DFT results

| Compound | Symmetry | System | Theory | Remark | Bulk modulus [GPa] | measured |
|---|---|---|---|---|---|---|
| HgZnSeTe | Pmn2₁ | - | Stillinger-Weber (force field) | - | 57 | - |
| Ru₂FeAl | Fm3̄m | - | MACE-MPA-0 (machine-learned potential) | not the ground state | 231 | - |
| CrTa₄NbB₆ | P2/m | on the lattice of CrTa4NbC6 | PBEsol | - | 342 | - |
| MgY₃Al₂ | P4/mmm | - | r²SCAN | - | 58 | - |
| B2 VRu | Pm3̄m | - | LDA | - | 288 | - |
| InAs | P6₃/mmc | - | SevenNet-l3i5 (machine-learned potential) | - | 59 | InAs (F-43m): bulk modulus = 58 GPa (300 K) |
| W₂SSeTe₂ | P3m1 | - | rev-vdW-DF2 | - | 47 | - |
| La₄Zn₂Ga | R3̄m | - | r²SCAN | - | 40 | - |
| AsGaCl₆ | R3̄ | - | SevenNet-0 (machine-learned potential) | - | 25 | - |
| In₃Se₂S | P3m1 | - | r2SCAN+D3(BJ) | - | 28 | - |
| TiNb₄ | I4/m | - | PET-MAD-S 1.6 (machine-learned potential) | - | 120 | - |
| Ag₆CdIn | P4/mmm | - | HSE06 | doubtful: the cells may differ in a second way, such as a distortion that only some of them made, so their differences needn't come from the stated change | 83 | - |
| BaPt₂Si | P6₃/mmc | - | MACE-MPA-0 (machine-learned potential) | - | 78 | - |
| Nb₃AlN₂ | P6₃/mmc | - | r²SCAN | - | 218 | - |
| PbO | P4/nmm | - | r2SCAN+rVV10 | - | 41 | bulk modulus = 23.1 GPa (powder, high-pressure X-ray diffraction) |
| Au3Mg | I4/mmm | - | HSE06 | - | 120 | - |
| ScZrP₂ | Fd3̄m | - | MACE-MPA-0 (machine-learned potential) | - | 110 | - |
| Co2MnAl4 | I4mm | - | r²SCAN | not the ground state; doubtful | 150 | - |
| B₃AlSb₃As | Pmm2 | - | PBEsol | - | 93 | - |
| VW | Cmmm | - | PBEsol | - | 262 | - |
| Ir₂Ga₂Sn | P3̄m1 | - | HSE12 | - | 180 | - |
| CoNi₅Al₂ | I4/mmm | - | PET-OMat-S (machine-learned potential) | - | 180 | - |
| ZrNi₅Ag₂ | I4/mmm | - | EAM (force field) | - | 112 | - |
| CrIr₂Ni₉ | P4/mmm | - | PBEsol | - | 253 | - |
| WMn2Ge | P4/mmm | - | PBEsol | - | 269 | - |
| Pt₃AgCu₂Al₂ | Pmmm | - | PBEsol | - | 195 | - |
| SrScS₂ | Imma | C2/m order | PET-OMat-S (machine-learned potential) | - | 67 | - |
| CuAsTe | Pbcn | - | PET-OMat-S (machine-learned potential) | - | 54 | - |
| Ba₆Bi₃N₂ | I4/mmm | - | r²SCAN | - | 30 | - |
| Li₃NbO₄ | I4̄2m | - | PBEsol | - | 64 | - |
| LaAuCu2 | R3m | - | SevenNet-l3i5 (machine-learned potential) | - | 82 | - |
| NaCaTlSn | F-43m | - | PBEsol | - | 33 | - |